formula, space group, case, theory, remark, volume per atom [A^3/atom], observed
Ni2CoV2Si4, P3m1, -, r²SCAN, -, 13, -
PdNi3, I4/mmm, -, MACE-MPA-0 (machine-learned potential), -, 12, -
Ge5SSe3Te, R3m, R3m order with 7% unlike pairs, r²SCAN, -, 24, -
Ti3Sn, Cmcm, -, OFR2, -, 18, -
CuPt4Cr3, P4/mmm, -, SevenNet-l3i5 (machine-learned potential), not the ground state, 14, -
Ru2MoNb3, P4/mmm, -, LDA, -, 15, -
Zn2GeO4, I-42d, -, rigid-ion Morse (force field), -, 12, Zn2GeO4 (R-3): volume = 13.41 Å³/atom (diffraction)
AlCu8, C2/m, -, PBEsol, -, 12, -
NaCdPS4, I-4, -, HSE06, -, 27, -
Ag, Fm-3m, -0.75% biaxial strain in the (110) plane, MS-B86bl, -, 17, unstrained Ag (Fm-3m): volume = 17.06 Å³/atom (diffraction)
SnNiCu2, P4/mmm, -1.5% uniaxial strain along [110], PBEsol, -, 13, unstrained SnNiCu2 (Fm-3m): volume = 13.26 Å³/atom (diffraction)
Pb4Au3Ba2As, P-4m2, -, HISS, -, 29, -
CoY, Cmcm, -2% uniaxial strain along [100], r²SCAN, -, 20, -
CTe2, Pbcn, -1.2% biaxial strain in the (001) plane, rVV10, -, 33, -
Zr8SiC3, R-3m, -, r²SCAN, -, 19, -
Cd3Hg2Se5, Imm2, -, HSE06, -, 29, -